We ran GGA-PBE on GaPt2 (Fm-3m, no. 225) and found that its enthalpy of formation is -0.48 eV atom⁻¹.
We ran r²SCAN on SnPbRh4Th4 (Pmmm, no. 47) and found that its enthalpy of formation is -0.83 eV atom⁻¹.
When Cr2Ag6O9 (Fm-3m, no. 225) is calculated with r²SCAN+U, the enthalpy of formation is -0.91 eV atom⁻¹.
We ran r²SCAN+rVV10 on YbGa5 (I4/mmm) and found that its enthalpy of formation is -0.37 eV atom⁻¹.
When SrBNCl2 (R3m, no. 160) is calculated with r²SCAN+rVV10, the enthalpy of formation is -2.28 eV atom⁻¹.
We ran r²SCAN+rVV10 on SnNa2Se2 (Pnma, no. 62) and found that its enthalpy of formation is -0.94 eV atom⁻¹.
When Ir2Sc2B8H (Pm, no. 6) (NM calculation) is calculated with r²SCAN, the enthalpy of formation is -0.46 eV atom⁻¹.
We ran r²SCAN on lithium aluminum disulfide (LiAlS2) (Pna21, no. 33) and found that its enthalpy of formation is -1.48 eV atom⁻¹.
We ran r²SCAN on Ru3Ta6La (P4/mmm, no. 123) and found that its enthalpy of formation is -0.24 eV atom⁻¹.
When Re47Zr (P-62m, no. 189) is calculated with r²SCAN, the enthalpy of formation is 0.02 eV atom⁻¹.
When NiTh (Cmcm, no. 63) is calculated with r²SCAN+rVV10, the enthalpy of formation is -0.37 eV atom⁻¹.
We ran HSE06+D3 on Zn2P2SeS5 (P21/m, no. 11) and found that its enthalpy of formation is -0.51 eV atom⁻¹.
When NiBiLaO6 (P312, no. 149) is calculated with r²SCAN+U, the enthalpy of formation is -1.72 eV atom⁻¹.
We ran r²SCAN on NpAl2Si (P4/mmm) and found that its enthalpy of formation is -0.35 eV atom⁻¹.
When MnCoSbO6 (C2, no. 5) is calculated with r²SCAN+U, the enthalpy of formation is -1.48 eV atom⁻¹.
We ran GGA-PBE on Ni2CaAs2 (I4/mmm, no. 139) and found that its enthalpy of formation is -0.67 eV atom⁻¹.
When LuCs3As2 (Ibam, no. 72) is calculated with r²SCAN, the enthalpy of formation is -0.86 eV atom⁻¹.
When Bi9K7O24 (Pm, no. 6) (NM calculation) is calculated with r²SCAN, the enthalpy of formation is -1.26 eV atom⁻¹.
We ran r²SCAN on Ti4Hf7N12 (R-3m, no. 166) and found that its enthalpy of formation is -1.80 eV atom⁻¹.
When PaYSr2O6 (P21/c, no. 14) is calculated with r²SCAN, the enthalpy of formation is -3.65 eV atom⁻¹.
We ran r²SCAN+rVV10 on ordered ZnTe0.2Se0.8 (I-4, no. 82) and found that its enthalpy of formation is -0.76 eV atom⁻¹.
When terbium monotelluride (TbTe) (Fm-3m, no. 225) is calculated with r²SCAN, the enthalpy of formation is -1.54 eV atom⁻¹. Experimentally, it has a formation enthalpy of -340 kJ/mol (powder, 298 K, EMF of concentration cells).
When Ag2Pd5Lu6Na2 (I4/mmm, no. 139) is calculated with r²SCAN+rVV10, the enthalpy of formation is -0.65 eV atom⁻¹.
We ran GGA-PBE on Ru2AcB2 (Fddd, no. 70) and found that its enthalpy of formation is -0.45 eV atom⁻¹.